Formula & Space group & Functional & Formation energy from the elements [eV/atom] & experimental value \\
\hline
Na2BiSb & P4/mmm & r2SCAN+rVV10 & -0.40 & - \\
ScCoGe2 & Immm & r2SCAN & -0.52 & - \\
monoclinic AgHgSbTe$_{3}$ & #9 & r2SCAN+rVV10 & -0.04 & - \\
tetragonal cobalt platinum silicide Co$_{2}$Pt$_{8}$Si & #123 & r2SCAN & -0.25 & - \\
CeMgCo4 & F-43m & PBE & -0.12 & - \\
Tl3Ti3I14 & P-1 & r2SCAN+rVV10 & -0.79 & - \\
hexagonal intermetallic Zr$_{2}$Al & #187 & r2SCAN & -0.04 & - \\
MgAl2H8 & P1 & r2SCAN+rVV10 & -0.06 & MgAl2H8 (P-3m1): formation enthalpy = -70.6 kJ/mol (powder, 298.15 K, calorimetry) \\
monoclinic lanthanum neodymium tantalum oxide LaNd$_{2}$Ta$_{3}$O$_{12}$ & #4 & r2SCAN+rVV10 & -3.54 & - \\
triclinic RbGe$_{3}$AsS$_{5}$ & #1 & r2SCAN+rVV10 & -0.55 & - \\
orthorhombic lithium copper gallium germanide Li$_{3}$Cu$_{5}$GaGe$_{3}$ & #44 & r2SCAN & -0.11 & - \\
Li3Al3Se4S2 & Pna21 & r2SCANh & -1.37 & - \\